Computed values

| compound | symmetry | case | expt. | functional | remark | net magnetic moment μ [Bohr magnetons per atom] |
|---|---|---|---|---|---|---|
| Co4Ag3Al7 | P3m1 | - | - | PBEsol | - | 0.22 |
| IrCo | R-3m | +2.4% uniaxial strain along [0001] | - | optB88-vdW | - | 0.00 |
| tetragonal NaCoBiO$_4$ | #95 | - | - | r2SCAN | - | 0.22 |
| orthorhombic FeGa$_2$Al$_4$ | #63 | - | - | PBE | - | 0.00 |
| orthorhombic Fe$_3$Co$_2$ | #69 | biaxially strained by +1.5% in the (001) plane | - | PBEsol | - | 2.16 |
| hexagonal Co$_4$InBi | #187 | P = 3 GPa | - | vdW-DF-cx | - | 0.49 |
| rhombohedral bismuth iron oxide | - | biaxially strained by +0.75% in the (0001) plane | BiFeO3 (perovskite): saturation moment per atom = 0.01 μB (in a saturating field, 5 K, weak ferromagnetism of canted antiferromagnet, epitaxial film, SQUID magnetometry) | HSE06 | - | 0.00 |
| cubic Co$_2$AlGa | #225 | in the Co$_2$MnGa lattice | - | r2SCAN | - | 0.10 |
| rhombohedral VSiCSn | #160 | - | - | vdW-DF-C09 | - | 0.36 |
| FePd3Ni3Al | P-4m2 | - | - | AM05 | - | 0.62 |
| K3NaMnCl6 | R-3c | spins ferromagnetic | - | r2SCAN | - | 0.45 |
| tetragonal Sr$_2$ZrRuO$_6$ | #87 | - | - | SCAN | - | 0.00 |
| La4PdNiO8 | C2/m | at 4.5 GPa | - | PBEsol | not the ground state | 0.08 |
| TiTe | Fm-3m | - | - | PBEsol | not the ground state | 0.27 |
| tetragonal SrRuO$_3$ (monostrontium ruthenate) | #140 | biaxially strained by -1.6% in the (001) plane | unstrained SrRuO3 (orthorhombic perovskite, Pnma): saturation moment per atom = 0.32 μB (single crystal, magnetization) | PBEsol | - | 0.32 |
| monoclinic KFeSi$_2$O$_6$ | #15 | - | - | r2SCAN | - | 0.00 |
| CsFe2Pb9 | P6/mmm | - | - | PBE | - | 0.00 |
| V$_2$S$_3$Se | - | 2D slab, in-plane ε$_{xx}$ = ε$_{yy}$ = +4% | - | HSEsol | - | 0.33 |
| rhombohedral K₂RuCl₃Br₃ | R3m, rhombohedral | +2% biaxial strain in the (0001) plane | - | revPBE | - | 0.22 |
| tetragonal BaMn$_2$Sb$_2$ | #139 | - | - | r2SCAN | - | 0.00 |
| cubic MgCu$_2$O$_4$ | #227 | - | - | r2SCAN | - | 0.57 |
| tetragonal Zr$_2$CrB$_2$ | #127 | - | - | PBE | not the ground state | 0.18 |
| cubic Cs$_2$MoCdF$_6$ | #225 | - | - | PBE | - | 0.20 |
| orthorhombic Fe$_2$Co | #69 | - | - | LDA | - | 2.14 |